Calculated properties

crystal; symmetry; system; method; result; measured
TiLuO3; #156; at 5 GPa; PBE; "a-axis length 3.412 angstrom; c-axis length 5.539 angstrom; ρ 8.054 g cm⁻³; mean nearest-neighbour distance 2.100 angstrom; average distance from the Lu site to its 7 nearest neighbors 2.264 angstrom"; -
Eu2SSe; #166; -; PBE; "a-axis length 4.216 angstrom; c-axis length 20.70 angstrom; ρ 6.489 g cm⁻³; mean nearest-neighbour distance 2.963 angstrom"; -
Pb2O3 (lead sesquioxide); #63; +2% uniaxial deformation along [100]; PBEsol; "a-axis length 3.418 angstrom; lattice constant b 11.02 angstrom; c-axis length 8.124 angstrom; ρ 10.03 g cm⁻³; mean nearest-neighbour distance 2.252 angstrom; shortest Pb–X distance (X in the first shell) 2.206 angstrom"; unstrained Pb2O3 (monoclinic, P21/c): density 10.05 g/cm³
Na2TaNbO6; #123; +3.6% uniaxial deformation along [110]; LDA; "a-axis length 3.949 angstrom; c-axis length 7.811 angstrom; ρ 5.677 g cm⁻³; mean nearest-neighbour distance 2.114 angstrom; shortest O–X distance (X in the first shell) 1.951 angstrom; maximum first-shell bond length around oxygen 1.975 angstrom"; -
Al3B5As8; Cm; -; r²SCAN; "a-axis length 12.71 angstrom; lattice constant b 3.581 angstrom; c-axis length 12.22 angstrom; ρ 4.384 g cm⁻³; mean nearest-neighbour distance 2.069 angstrom; lattice parameter β (conventional cell) 91.44 °"; -
CdZn2S2Se; #156; (0001) biaxial strain, ε = -2.4%; PBEsol; "a-axis length 3.838 angstrom; c-axis length 10.01 angstrom; ρ 5.022 g cm⁻³; mean nearest-neighbour distance 2.371 angstrom; shortest S–X distance (X in the first shell) 2.316 angstrom; maximum first-shell bond length around sulfur 2.491 angstrom"; -
Rb6OBr4; #167; -; r²SCAN; "a-axis length 13.08 angstrom; c-axis length 16.61 angstrom; ρ 3.436 g cm⁻³; mean nearest-neighbour distance 3.006 angstrom"; a = 13.078, c = 16.466 Å (diffraction)
BeNd3CrS7; #173; -; PBE; "a-axis length 9.889 angstrom; c-axis length 6.072 angstrom"; -
LiAlTe2; R-3m; -; LDA; "a-axis length 3.953 angstrom; c-axis length 20.36 angstrom; ρ 5.228 g cm⁻³; mean nearest-neighbour distance 2.807 angstrom"; -
CaSnO3 (calcium stannate); #160; at 4 GPa; LDA; "a-axis length 5.580 angstrom; c-axis length 6.990 angstrom; ρ 5.466 g cm⁻³; mean nearest-neighbour distance 2.054 angstrom; shortest O–X distance (X in the first shell) 1.970 angstrom; maximum first-shell bond length around oxygen 2.021 angstrom"; CaSnO3 (perovskite type, Pnma) at ambient pressure: density 5.572 g/cm³ (X-ray cell volume)
Hf5Ge3; #193; -; r²SCAN; "a-axis length 7.943 angstrom; c-axis length 5.524 angstrom; ρ 12.22 g cm⁻³; mean nearest-neighbour distance 2.728 angstrom; shortest Hf–X distance (X in the first shell) 2.717 angstrom; maximum first-shell bond length around hafnium 3.480 angstrom"; a = 7.865 Å (polycrystal, powder X-ray diffraction)
HfZr2TiO8; Pmm2; at 3 GPa; PBEsol; "a-axis length 3.531 angstrom; lattice constant b 4.973 angstrom; c-axis length 7.006 angstrom; ρ 7.245 g cm⁻³; mean nearest-neighbour distance 2.122 angstrom; shortest O–X distance (X in the first shell) 2.081 angstrom"; -